Calculations on a v_O-v_O pair in rhombohedral LAO with DFT-HSE06 yield a metastable (3+/4+) transition level above the valence band of 3.50 eV, a metastable (3+/4+) transition level below the conduction band of 1.96 eV, a metastable (2+/3+) triple donor level above the valence band of 3.30 eV and a metastable (2+/3+) triple donor level below the conduction band of 2.17 eV. Calculations on Au2Ba3Si4 (C2/m, No. 12) with DFT-r2SCAN yield a principal EFG component V_zz at the Au site of 38.6 ×10²¹ V/m², a quadrupole asymmetry parameter for gold of 0.23, a size of the Au NMR quadrupolar coupling C_Q of 511 MHz and a highest-frequency Au NQR line of 258 MHz. Calculations on SnCa3Te4 (P4/mmm, No. 123) with r2SCAN + spin-orbit coupling (remark: The undoped crystal's own electrons and holes change the coefficient by 10 μV/K or more up to 10¹⁸ per cm³ at 900 K, and the second set's often at heavier doping and lower temperature too. Those values hang on the gap, and on giving electrons and holes the same relaxation time. r2SCAN usually makes a gap too narrow. HSE06 gives these bands a gap of 0.86 eV) yield a S_undoped(300 K) of 156 μV/K. With DFT-r2SCAN, we obtain for HgMg2F6 (P-31m, No. 162) a principal EFG component V_zz at the Hg site of -0.75 ×10²¹ V/m² and a quadrupole asymmetry parameter for mercury of 0.00. Calculations on N_O in Ba3BO3As (P6_3/mmc, No. 194) (under the most favorable growth conditions for the defect) with r2SCAN with HSE06 band edges (remark: further charges may be stable) yield a midgap formation energy of 0.73 eV. With DFT-r2SCAN, we obtain for v_Mg^{0} in MgCa2O3 (P-3m1, No. 164) (under magnesium-rich conditions) (remark: ends as Ca on Mg's site beside a vacancy of Ca) an E_form of 7.98 eV. With r2SCAN + spin-orbit coupling, we obtain for V3CrS6 (P6_322, No. 182) a Cr orbital moment for magnetization along the c axis of -0.015 μB and a Cr orbital magnetic moment (spin quantization axis along a) of -0.012 μB. Calculations on the 197Au Mössbauer spectrum of ZrAuBa2S5 (Cmc2_1, No. 36) with r2SCAN+rVV10 yield a Mössbauer quadrupole splitting of gold of -3.08 mm/s, a principal EFG component V_zz at the Au site of -27.4 ×10²¹ V/m² and a quadrupole asymmetry parameter for gold of 0.60. Calculations on Ru6Ta7B8 (P6/m, No. 175) with DFT-r2SCAN yield a lowest plasmon energy ħω_pl of 22.93 eV and a width of the hyperbolic region of 0.00 eV. With r2SCAN + spin-orbit coupling, we obtain for Rh2CrV (P4/mmm, No. 123) a MAE density of 0.0019 MJ/m³, a magnetic anisotropy energy (MAE) of 0.0006 meV per magnetic atom and a μ₀M_spin of 0.12 T. Calculations on AlY3O6 (Cmc2_1, No. 36) with DFT-r2SCAN yield a polaronic electron mass of 1.6 m_e. Experimentally, Li (Im-3m) has a longitudinal speed of sound of 5.27 km/s (polycrystal, 295 K, ultrasonic pulse-echo), a transverse speed of sound of 2820 m/s, or 2.82 km/s (at 12 MHz) and a Debye temperature of 344 K (low-temperature value). Calculations on body-centered cubic lithium metal with optB86b-vdW yield a v_L of 5.86 km s⁻¹, a transverse sound speed c_T of 2.81 km s⁻¹ and a Θ_D of 303 K.